Calculated properties

Calculations on AlCd$_{2}$AgSe$_{4}$ (I$\bar{4}$2m, tetragonal) with DFT (PBEsol) (remark: without LO-TO splitting) yield a highest optical phonon frequency at Γ of 342 cm⁻¹.
Calculations on cooperite (platinum(II) sulfide) (-1.5% biaxial strain in the (001) plane) with GFN1-xTB (tight binding) (remark: doubtful: it relaxed to a cell whose proportions differ from the given one's by over 8%; without LO-TO splitting) yield a highest optical phonon frequency at Γ of 366 cm⁻¹.
Calculations on WMoO5 (Pmma) with DFT (PBEsol) (remark: without LO-TO splitting) yield a highest optical phonon frequency at Γ of 764 cm⁻¹.
Calculations on carbonyl sulfide (R3m, rhombohedral) with DFT-LDA (remark: without LO-TO splitting) yield a highest optical phonon frequency at Γ of 2035 cm⁻¹. Experiment gives COS (R3m) a highest zone-centre phonon of 2004 cm⁻¹ (film, 65 K, infrared transmission at normal incidence).
Calculations on Cu$_{2}$BaS$_{2}$ (I4/mmm, tetragonal) (+0.75% uniaxial strain along [110]) with r2SCAN meta-GGA (remark: doubtful: the differences between the cells may be largely numerical noise or rounding; without LO-TO splitting) yield a highest optical phonon frequency at Γ of 295 cm⁻¹.
With MACE-MPA-0 (machine-learned potential), we obtain for MoAg4 (I4/m) (remark: without LO-TO splitting) a highest optical phonon frequency at Γ of 152 cm⁻¹.
Calculations on Hg$_{2}$Mg$_{2}$S$_{3}$Te (R3m, rhombohedral) with DFT (PBEsol) (remark: without LO-TO splitting) yield a highest optical phonon frequency at Γ of 359 cm⁻¹.
With PET-OMat-S (machine-learned potential), we obtain for NiZrGe$_{4}$ (P4/mmm, tetragonal) (remark: without LO-TO splitting) a highest optical phonon frequency at Γ of 233 cm⁻¹.
With SevenNet-0 (machine-learned potential), we obtain for FeMoHf (Imma, orthorhombic) (remark: without LO-TO splitting) a highest optical phonon frequency at Γ of 264 cm⁻¹.
Calculations on Co$_{8}$Fe$_{2}$WTa (P$\bar{4}$m2, tetragonal) with MACE-MPA-0 (machine-learned potential) (remark: without LO-TO splitting) yield a highest optical phonon frequency at Γ of 394 cm⁻¹.
With PET-OMat-S (machine-learned potential), we obtain for Sc$_{4}$Si$_{5}$Ge$_{3}$ (Cm, monoclinic) (remark: without LO-TO splitting) a highest optical phonon frequency at Γ of 369 cm⁻¹.
Calculations on FeTa$_{5}$ (P4/mmm, tetragonal) with DFT (PBEsol) (remark: without LO-TO splitting) yield a highest optical phonon frequency at Γ of 230 cm⁻¹.